First-principles data

compound & symmetry & system & theory & remark & average volume per atom [A^3/atom] & lab value \\
\hline
rhombohedral Co$_3$Pb$_2$S$_2$ & No. 166 & - & DFT-PBEsol & - & 16.1 & - \\
rhombohedral Ga$_5$In$_2$P$_7$ & No. 160 & - & DFT-PBE & - & 22.4 & - \\
trigonal AgLi & No. 156 & - & PET-OMat-S (machine-learned potential) & - & 17.4 & AgLi (Pm-3m): volume 15.90 Å³/atom (diffraction) \\
Ge3Si3N8 & Pm & +2% biaxial strain in the (100) plane & PET-MAD-S 1.6+D3(BJ) (machine-learned potential) & - & 11.5 & - \\
NaH2AlCO5 & Imma & +1% uniaxial strain along [001] & DFT-PBEsol & - & 9.7 & unstrained NaH2AlCO5 (Imma): volume 9.84 Å³/atom (diffraction) \\
orthorhombic N$_4$NbZr$_3$ & No. 74 & - & DFT (r2SCAN) & - & 11.7 & - \\
monoclinic BiSSbTe$_2$ & No. 8 & +0.8% biaxial strain in the (100) plane & PET-OMat-S+D3(BJ) (machine-learned potential) & - & 29.9 & - \\
Al3B5N8 & P3m1 & - & PBE+D3(BJ) & - & 10.0 & - \\
WPb2 & P6222 & at 1.5 GPa & EAM (force field) & - & 25.6 & - \\
orthorhombic NiSi & No. 62 & - & DFT-PBE & - & 12.2 & volume 12.10 Å³/atom (diffraction) \\
CuPt-ordered AsGa$_2$Sb & No. 160 & - & DFT-PBE & - & 26.9 & - \\
tetragonal CsI$_6$RbSn & No. 129 & - & DFT-PBEsol & - & 42.3 & - \\
tetragonal B$_4$C$_4$LuY & No. 83 & - & PET-MAD-S 1.6 (machine-learned potential) & - & 10.0 & - \\
YGaO3 & I4/mcm & at 9 GPa & DFT-PBE & - & 10.8 & - \\
monoclinic O$_4$SiSn & No. 4 & at 1.5 GPa & SevenNet-0 (machine-learned potential) & - & 14.7 & - \\
orthorhombic AsIn$_4$NP$_2$ & No. 38 & at 8 GPa & DFT-PBEsol & - & 21.2 & - \\
cubic FeNdO$_3$ & No. 221 & at 20 GPa & DFT-PBEsol & not the ground state & 9.8 & FeNdO3 (Pnma) at ambient pressure: volume 11.82 Å³/atom (293 K, diffraction) \\
In2GaAlP4 & P3m1 & P3m1 order with 30% unlike pairs & DFT-PBE & - & 23.6 & - \\
rhombohedral Cd$_6$HgTe$_7$ & No. 160 & -1.5% uniaxial strain along [0001] & RPBE & - & 37.9 & - \\
orthorhombic FeNiPdPt & No. 47 & -1% uniaxial strain along [010] & DFT-PBE & - & 13.6 & - \\
rhombohedral AlO$_4$ScZn & No. 160 & - & DFT-PBE & - & 11.1 & - \\
CdSnS3 & R3m & -1.5% uniaxial strain along [1-100] & DFT (LDA) & - & 20.5 & - \\
In3GaSb4 & Cm & -0.5% biaxial strain in the (001) plane & DFT-PBE & - & 34.7 & - \\
orthorhombic N$_4$Ta$_3$W & No. 44 & +1% biaxial strain in the (010) plane & DFT (r2SCAN) & - & 10.8 & - \\
rhombohedral PbS$_2$Zn & No. 160 & - & DFT-PBE & - & 26.7 & - \\
tetragonal AlAs$_4$Ga$_3$ & No. 115 & +1% biaxial strain in the (001) plane & r2SCAN+D3(BJ) & - & 22.7 & - \\
hexagonal BiInPd$_4$ & No. 187 & - & PET-OMat-S (machine-learned potential) & - & 18.1 & - \\
orthorhombic AgCu$_5$Pt$_2$ & No. 65 & -1.5% biaxial strain in the (010) plane & EAM (force field) & - & 12.6 & - \\
tetragonal Al$_2$GaInN$_4$ & No. 111 & +4.5% biaxial strain in the (100) plane & DFT (LDA) & - & 11.9 & - \\
tetragonal Cu$_3$Ga$_3$Sn$_2$ & No. 99 & - & DFT (r2SCAN) & - & 17.4 & - \\
TiPt3Al6 & Amm2 & at 5 GPa & DFT-PBEsol & - & 14.4 & - \\
SiGe5 & P3m1 & - & GFN1-xTB (tight binding) & - & 23.9 & - \\